First-principles data

Be (space group No. 194) by PW91 -> average volume per atom 7.9 Å3/atom; vs lab value: volume 8.11 Å³/atom (diffraction)
zinc-blende SiGe (space group F-43m), (110) surface, 5.9 Å film, hydrogen-capped by GGA-PBE -> centre-to-centre vertical distance between the film's highest and lowest atoms other than hydrogen 3.902 Å, minimum interatomic distance excluding H atoms 2.410 Å
ZrTe2 (space group P-3m1), sheet, 2 layers by PBE+D3(BJ) -> D(E) averaged from about 0.2 eV below to about 0.2 eV above EF 0.322 states/eV per atom
diamond cubic Si (space group No. 227) by GGA-PBEsol -> average volume per atom 20.0 Å3/atom; vs lab value: volume 20.02 Å³/atom (diffraction)
(001) beta-BiF3 surface, 7.6 Å thick by GGA-PBEsol -> electron affinity 3.37 eV
Fe4PtNi3 intermetallic (space group No. 65), Zn atom occupying a Pt lattice site, 1 of 4 replaced by MACE-MPA-0 (machine-learned potential) -> substitution energy 0.61 eV
HfZrS3Te (space group P3m1) by PBE+D3(BJ) -> a 3.658 Å, c-axis length 12.06 Å
ruthenium aluminum silicide Ru3Al2Si (space group No. 164) by PET-OMAD-S (machine-learned potential) -> average volume per atom 12.8 Å3/atom
MgZrRuIn intermetallic (space group No. 99), (110) slab, 11.6 Å thick by GGA-PBE -> work function φ 4.06 eV
Mo4SeS5Te2, nanosheet by DFT-LDA (remark: doubtful) -> E_vac − E_VBM 5.59 eV
bismuth antimonide Bi7Sb (space group No. 12), two solute atoms near each other by DFT-LDA (remark: doubtful: it includes the strain energy of another functional's geometry) -> E(pair) − E(isolated defects) 0.006 eV
Th2Ag intermetallic (space group No. 140), (101) slab, 6.8 Å thick by r²SCAN -> D(E) averaged from about 0.2 eV below to about 0.2 eV above EF 1.429 states/eV per atom
ZnSiO3 (space group No. 12), neutral vacant Zn site, supercell of 30 atoms by GGA-PBEsol (remark: doubtful: the moment doesn't fit the electron count, so bands are partly filled on this k-mesh) -> calculated max. energy gap near EF 3.370 eV, calculated HOMO-LUMO energy gap ΔEHL 0.000 eV
TaNbW2S4Se4 (space group No. 187) by DFT-LDA -> calculated band gap 0.00 eV
Hf2TiC3 (space group P-3m1), (10-10) surface, 11.1 Å film by GGA-PBEsol -> D(E) averaged from about 0.2 eV below to about 0.2 eV above EF 0.458 states/eV per atom
platinum nickel germanide PtNiGe2 (space group No. 26), (010) slab, 11.9 Å thick by DFT-LDA -> D(E) averaged from about 0.2 eV below to about 0.2 eV above EF 0.496 states/eV per atom